Within r2SCAN0, CsTbCdSe3 (space group Cmcm) (cell and ions relaxed in r2SCAN+rVV10) (remark: 4f levels left out) is found to have a theoretical band-gap energy of 4.03 eV. Experiment gives it a band gap of 2.6 eV (single crystal, (001) face).

CdCl2-type nickel diiodide was studied in BEEF-vdW, where its atomic volume equals 32.5 Å³/atom.

iodine chloride (ICl) (space group P21/c) was studied in PBE+D3, where its unit-cell parameter a equals 11.875 Å, its unit-cell parameter b equals 4.357 Å, its c-axis length equals 11.788 Å and its angle β between lattice vectors a and c equals 116.10 deg.

anti-CdCl2-type yttrium hypocarbide was studied in PBEsol, where its atomic volume equals 22.3 Å³/atom. When it is measured, the volume is 22.71 Å³/atom (diffraction).

samarium orthoaluminate perovskite was studied in revTPSS, where its unit-cell parameter a equals 5.288 Å, its unit-cell parameter b equals 7.479 Å and its c-axis length equals 5.301 Å. Experimentally, SmAlO3 (Pnma) has a = 5.29, b = 7.474, c = 5.291 Å (diffraction, on the paper's own axes).

Within HSE06, thallous oxide (Tl2O) (space group R-3m) is found to have a unit-cell parameter a of 3.555 Å and a c-axis length of 39.621 Å. As measured, it has a = 3.516, c = 37.84 Å (anti-CdI2 polytype, rhombohedral).

helvite (Be3Mn4Si3O12S) was studied in optB86b-vdW, where its atomic volume equals 12.3 Å³/atom. As measured, Be3Mn4Si3O12S (P-43n) has a volume of 12.14 Å³/atom (diffraction).

Within BLYP, rock-salt NaCl (space group Fm-3m) is found to have an isotropic shear modulus of 13.4 GPa, an E (polycrystalline average) of 33.4 GPa, an effective isotropic Poisson ratio of 0.246, an elastic stiffness c11 of 41.4 GPa, an elastic stiffness c12 of 12.2 GPa and an elastic stiffness c13 of 12.2 GPa. Experiment gives NaCl (Fm-3m) a shear modulus of 14.5 GPa (rock salt, 300 K, Hill average of measured single-crystal elastic constants, Brillouin scattering), a Young's modulus of 40 GPa (polycrystal, hot forged), a Poisson's ratio of 0.253 (295 K, Voigt-Reuss-Hill average of measured elastic constants), a C11 of 49 GPa (rock-salt, 298 K) and a C12 of 13 GPa (B1 rocksalt, 300 K, earlier experiment).